DFT results

* iron (Fe) (Im-3m), (110) surface plane, 13.6 Å thin film: WC vacuum work function 5.0 eV; vs expt.: work function 5.12 eV ((110) face)
* L11 PtCu (R-3m), (10-10) surface plane, 4.7 Å thin film: PBE vacuum work function 5.3 eV
* bismuth-I, (11-20) surface plane, 13.8 Å thin film: RPBE vacuum work function 3.9 eV; vs expt.: Bi (rhombohedral, R-3m): work function 4.4 eV (photoelectric)
* TiTa2N3 (I4/mmm), (001) surface plane, 13.0 Å thin film: PBEsol vacuum work function 3.0 eV
* carbon (C), lithium on a lattice site (Li_C) in a sheet, 3.12% Li substitution: PBEsol (remark: doubtful) vacuum work function 3.4 eV
* hexagonal close-packed zirconium, (0001) surface plane, 7.8 Å thin film: r2SCAN vacuum work function 4.3 eV; vs expt.: Zr (P63/mmc): work function 4.1 eV (thermionic emission)
* Cr2SbBr2I (Pmm2), two-dimensional crystal, 2 monolayers: rev-vdW-DF2 (remark: doubtful) vacuum work function 5.4 eV
* TaNbAs4 (Cm), (010) surface plane, 8.4 Å thin film: r2SCAN (remark: doubtful) vacuum work function 4.6 eV
* CoNiSi2 (Pmc2_1), (010) surface plane, 11.5 Å thin film: PBEsol vacuum work function 4.3 eV
* Zr3RuW2Si3, (010) film, about 12 Å thick ({10-10} on the underlying hexagonal axes): PBEsol+SOC vacuum work function 4.0 eV
* MoMn (Cmmm), (010) surface plane, 12.7 Å thin film: PBEsol vacuum work function 4.7 eV
* MgAl (R-3m), (10-10) surface plane, 3.5 Å thin film: PBEsol vacuum work function 3.8 eV
* PbBi (P4/mmm), (110) surface, 10.0 Å film: PBE vacuum work function 3.7 eV
* Si3C2Ge (I-4m2), (100) surface plane, 4.9 Å thin film: PBEsol vacuum work function 5.0 eV
* ThPb (R-3m), (11-20) surface plane, 5.2 Å thin film: r2SCAN+SOC vacuum work function 3.3 eV
* WAl4 (I4/m), (110) surface plane, 9.3 Å thin film: PBE vacuum work function 4.1 eV
* iron diarsenide (FeAs2) (Pnnm), (010) surface plane, 17.6 Å thin film: LDA (remark: doubtful) vacuum work function 5.2 eV
* tantalum metal (Ta) (Im-3m), (001) surface plane, 6.6 Å thin film: PBE vacuum work function 3.8 eV; vs expt.: work function 4.15 eV (single crystal, (001) face)
* antimony (Sb), (0001) surface slab, roughly 15 Å in thickness, outermost Sb sites occupied by As: HSE06 (remark: doubtful: this k-mesh is coarse for a metal) vacuum work function 5.1 eV
* HfTiSi2, (100) surface slab, ~7 Å thick, indexed on the ordered crystal's axes, outermost Ti replaced by Ta: LDA vacuum work function 4.2 eV
* AgCu2Sn (P-6m2), (11-20) surface plane, 6.1 Å thin film: PBEsol (remark: doubtful: the cells may differ in a second way, such as a distortion that only some of them made, so their differences needn't come from the stated change) vacuum work function 4.4 eV
* Si2CGe (R3m), (11-20) surface plane, 5.2 Å thin film: PBE vacuum work function 4.8 eV
* PtNiGe2 (Pmc21), (010) surface, 17.9 Å film: PBE vacuum work function 4.6 eV
* Pb3C2Ge (P3m1), (11-20) surface plane, 6.0 Å thin film: r2SCAN vacuum work function 3.7 eV
* zirconium monosulfide (ZrS) (P4/nmm), (001) surface plane, 5.4 Å thin film: PBEsol vacuum work function 3.3 eV
* SrCo2As2 (I4/mmm), (101) surface plane, 3.7 Å thin film: PBE vacuum work function 4.4 eV
* CoPt2Ni3, (100) surface slab, ca. 13 Å thick, in the ordered crystal's own setting: PBE+rVV10L vacuum work function 5.3 eV
* VWSi4 (Cmmm), (100) surface plane, 11.2 Å thin film: LDA vacuum work function 4.4 eV
* rock salt cadmium(II) oxide, (001) surface plane, 11.9 Å thin film: PBE (remark: doubtful) vacuum work function 5.0 eV
* hafnium silicon selenide (HfSiSe) (P4/nmm), (100) surface plane, 5.4 Å thin film: PBEsol vacuum work function 4.5 eV
* CoAuTl2Al2 (R-3m), (11-20) surface plane, 8.4 Å thin film: r2SCAN vacuum work function 4.3 eV
* Li3Cd (Fm-3m), (110) surface plane, 7.0 Å thin film: PBE+D3 vacuum work function 3.3 eV